Simulation summary

We ran HSE06+D3 on a 2D form of ZrOTe (P4/nmm) (2L) and found that its computed E_gap is 1.40 eV.
When a (001) thin film of thorium monocarbide (ca. 8 Å thick) is calculated with HSE12s+SOC, the computed E_gap is 0.00 eV.
When Nb2PdAl3 (P63/mmc) is calculated with PBEsol, the computed E_gap is 0.00 eV.
We ran HSE12s on Zr3Co (Cmcm) and found that its computed E_gap is 0.00 eV.
We ran HSE06+D3 on a 2D form of ReSTe (P-1) (3L) and found that its computed E_gap is 1.54 eV.
We ran HISS on K2PuCl6 (C2/m) and found that its computed E_gap is 4.07 eV.
When CrPtNi3(010) (C2/m) (slab thickness = 7.2 Å) is calculated with BEEF-vdW, the computed E_gap is 0.00 eV.
When MgZrIrAl(110) (F-43m) (slab thickness = 11.3 Å) is calculated with vdW-DF-cx, the computed E_gap is 0.00 eV.
When the (100) surface of In8Al (I4/mmm) (10.1 Å film) is calculated with HISS, the computed E_gap is 0.00 eV.
We ran r2SCAN on Pt2Ni8Ga(110) (C2/m) (slab thickness = 6.9 Å) and found that its computed E_gap is 0.00 eV.
We ran HSE03 on Rb2ZnGe(010) (Cmcm) (slab thickness = 19.6 Å) and found that its computed E_gap is 0.00 eV.
We ran HSE06 on the (100) surface of TiV2WN2 (Imm2) (7.9 Å film) and found that its computed E_gap is 0.00 eV.
When the (010) surface of MnIr5 (Cmmm) (5.7 Å film) is calculated with PBEsol, the computed E_gap is 0.00 eV.
We ran r2SCAN on ordered Mg0.25Zn0.75Se0.5S0.5 (Cmm2) and found that its computed E_gap is 2.40 eV.
When Mg2Pt5AsP (P4mm) is calculated with PBEsol, the computed E_gap is 0.00 eV.
We ran LDA on MoSTe (Pmmn) and found that its computed E_gap is 0.73 eV.
We ran HISS on magnesium molybdate (C2/c) and found that its computed E_gap is 5.42 eV. In the lab, MgMoO4 (C2/m) shows a band gap of 4.97 eV (single crystal, optical absorption edge).
When LiVSi2O6 pyroxene is calculated with HSE06, the computed E_gap is 3.17 eV.
We ran HISS on ordered HfS1.4Se0.6 (Cm) and found that its computed E_gap is 1.94 eV.
We ran HSE06 on a (10-11) film of Mg8Ag6Sn (about 13 Å thick (on the ordered crystal's own axes), with Pd for the outermost Ag) and found that its computed E_gap is 0.00 eV.
When K2Mg2Si2O7(10-10) (P-31m) (slab thickness = 8.8 Å) is calculated with sX-LDA, the computed E_gap is 4.49 eV.
We ran HSE06 on Ru2NiCu(110) (P4/mmm) (slab thickness = 3.6 Å) and found that its computed E_gap is 0.00 eV.
We ran revTPSS on rocksalt strontium sulfide (Fm-3m) and found that its computed E_gap is 2.52 eV. Experiment gives it a band gap of 4.1 eV (298 K).
When LiCu2Si(110) (Fm-3m) (slab thickness = 8.0 Å) is calculated with rMS-RPBEl, the computed E_gap is 0.00 eV.
We ran HSE06 on Cu2SiTe3(010) (Cc) (slab thickness = 12.5 Å) and found that its computed E_gap is 0.47 eV.
We ran HISS on NiAs-type barium oxide(10-10) (slab thickness = 16.2 Å) and found that its computed E_gap is 2.19 eV. In the lab, bulk BaO (rocksalt, Fm-3m) shows a band gap of 4.0 eV.
When Cd3STe2(11-20) (P3m1) (slab thickness = 6.6 Å) is calculated with WC, the computed E_gap is 1.68 eV.
When VAlO3 (P21/m) is calculated with HSE06 (remark: not the ground state), the computed E_gap is 3.02 eV.
We ran HSE06 on a (010) thin film of CaMg2Cu2 (film thickness ~9 Å, plane indexed on the ordered lattice, In replacing the outermost Mg atoms) and found that its computed E_gap is 0.00 eV.
When WMo6 (I4/mmm) is calculated with HISS, the computed E_gap is 0.00 eV.
We ran r2SCAN on BaCa2Mg (P4/mmm) and found that its computed E_gap is 0.00 eV.
We ran LDA on a (11-20) thin film of CaLa2P (approximately 8 Å thick, indexed in the unit cell of the ordered structure) and found that its computed E_gap is 0.00 eV.